crystal  space group  case  experiment  functional  volume [Å³ per atom]
cubic Laves phase GdNi₂  -  -  -  r2SCAN meta-GGA  15.2
Ca₂Ag₂SeTeF₂  P4mm  -  -  r²SCAN+rVV10  19.2
Pt₆GaGe  I4̄2m  -  -  GGA-PBEsol  14.9
Ba₃Sr₂N₂S₂  Cm  -  -  r2SCAN meta-GGA  28.4
Al₃NAs₂  I4̄m2  ε_[110] = -1.5%, uniaxial  -  PET-OMat-S (machine-learned potential)  18.1
Cd5STe4  Imm2  -  -  SCAN+rVV10  32.3
Ag₂CdSnSSe₃  Cm  -  -  r2SCAN meta-GGA  27.1
MnAlF₅  Immm  -  MnAlF5 (Cmcm): volume 12.03 Å³/atom (diffraction)  r2SCAN meta-GGA  12.2
γ-P₃N₅  -  ε_[100] = -1%, uniaxial  unstrained P3N5 (Imm2): volume 9.25 Å³/atom (diffraction)  SCAN+rVV10  9.1
AuBiS₂  R3̄m  biaxially strained by +0.75% in the (0001) plane  -  GGA-PBEsol  28.4
MgSi  Pnma  -  -  r2SCAN meta-GGA  18.9
Cd₂GeSn₃Se₆  C2/m  -  -  GGA-PBEsol  24.2
Ti2TeSe5  Pm  -  -  r²SCAN+D3(BJ)  22.8
PtAl₅  I4/mcm  -  -  r²SCAN+SOC  16.8
TaPt  P4/nmm  -  -  PET-OMat-S (machine-learned potential)  17.0
Sc₂AuAl  P4/mmm  -  -  GGA-PBEsol  19.1
FeIr3  P4/mmm  -  -  BEEF-vdW  14.1
SrCaBiSbO₆  R3  -  -  vdW-DF3-opt2  14.6
Cu₃MoAs₂  P4̄m2  -  -  GGA-PBEsol  14.3
CdZn₄Se₄Te  R3m  at 2 GPa  -  CHGNet 0.3.0 (machine-learned potential)  24.8
w-BN  P63mc  -2.4% uniaxial strain along [11-20]  unstrained BN (F-43m): volume 5.91 Å³/atom (diffraction)  PET-MAD-S 1.6 (machine-learned potential)  5.8
Sr2Ca2SbBiO  I4mm  +2% uniaxial strain along [001]  -  GGA-PBEsol  27.7
SrRu₂GeAs  I4mm  -  -  DFT-LDA  18.3
GeSi3  P-6m2  -3% biaxial strain in the (0001) plane  -  Tersoff (force field)  19.7
MgBeHg2Te4  I-42m  -  -  r²SCAN+SOC  31.2
WCu3  Pm-3m  -  -  CHGNet 0.3.0 (machine-learned potential)  12.7
SnZr₂S₃Se₃  P3m1  -  -  r²SCAN+D3(BJ)  24.3
ZnHfO₃  R3c  -  -  GGA-PBEsol  11.5
GaGeO3  P-31m  -1.2% uniaxial strain along [11-20]  -  r2SCAN meta-GGA  12.4
L10 VPt  -  biaxially strained by +3% in the (100) plane  unstrained VPt (P4/mmm): volume 14.08 Å³/atom (diffraction)  PET-OMat-S (machine-learned potential)  15.0
Ir₅Rh₃  P4/mmm  -  -  BEEF-vdW  14.5
TaNbMo4  P-3m1  -  -  HISS  16.0